DFT results

- alpha-Na$_{2}$B$_{4}$O$_{7}$ (space group P$\bar{1}$): vdW-DF2 cell volume per atom 11.7 Å³ per atom [observed: volume 11.34 Å³/atom (298 K, diffraction)]
- NaCl-type TmAs: r2SCAN+D4 cell volume per atom 23.1 Å³ per atom [observed: volume 23.28 Å³/atom (diffraction)]